DFT results

Within MACE-MPA-0 (machine-learned potential), In2 N5 Sc2 Y1 in R3m, #160 (uniaxially strained by +0.5% along [0001]) is found to have a volume of 12.8 Å³ per atom.

Within HSE06, stannite Cu2ZnSiTe4 (ε_biax = +1.6% in the (001) plane) is found to have a volume of 27.3 Å³ per atom.

Within r²SCAN, Pt1 Rh3 Y4 in P4/mmm, #123 (ε_biax = +1% in the (110) plane) is found to have a volume of 20.4 Å³ per atom.

Co2 Y3 Zn4 in P-6, #174 was studied in PBEsol, where its volume equals 17.6 Å³ per atom.

Au3 La3 Sb4 in I-43d, #220 was studied in PET-OMat-S (machine-learned potential), where its volume equals 26.8 Å³ per atom.

Ti3MoRu2 in P-3m1 was studied in MACE-MPA-0 (machine-learned potential), where its volume equals 14.8 Å³ per atom.

A15 V3Sn (uniaxially strained by -1.2% along [111]) was studied in r²SCAN, where its volume equals 15.0 Å³ per atom. Experiment gives unstrained V3Sn (Pm-3n) a volume of 15.35 Å³/atom (diffraction).

Ag2 Se1 Sr1 Te1 in P3m1, #156 (ε_biax = -3% in the (10-10) plane) was studied in PBEsol, where its volume equals 25.1 Å³ per atom.

Ba1 Mg1 Zn2 in R3m, #160 was studied in HISS, where its volume equals 28.3 Å³ per atom.

Cd1 Hg1 S1 Se1 in P3m1, #156 was studied in r²SCAN, where its volume equals 27.5 Å³ per atom.

Within PBEsol, S1 Se3 Sn5 Te1 in I4mm, #107 is found to have a volume of 27.0 Å³ per atom.

Within r2SCAN+D3(BJ), V2Se in P4/nmm is found to have a volume of 15.5 Å³ per atom.

C4H9PO4Se in Pc, #7 was studied in r2SCAN+D3(BJ), where its volume equals 11.0 Å³ per atom.

Within MACE-MPA-0+D3(BJ) (machine-learned potential), cubic K2TeBr6 in Fm-3m (-2% uniaxial strain along [001]) is found to have a volume of 34.0 Å³ per atom. Experiment gives unstrained K2TeBr6 (Fm-3m) a volume of 34.47 Å³/atom (diffraction).

Within PBEsol, Ca2 Co2 Cu1 O5 in Amm2, #38 (remark: doubtful) is found to have a volume of 11.3 Å³ per atom.

Within r²SCAN, Ga4 Mn1 Ni5 in P4/mmm, #123 is found to have a volume of 12.0 Å³ per atom.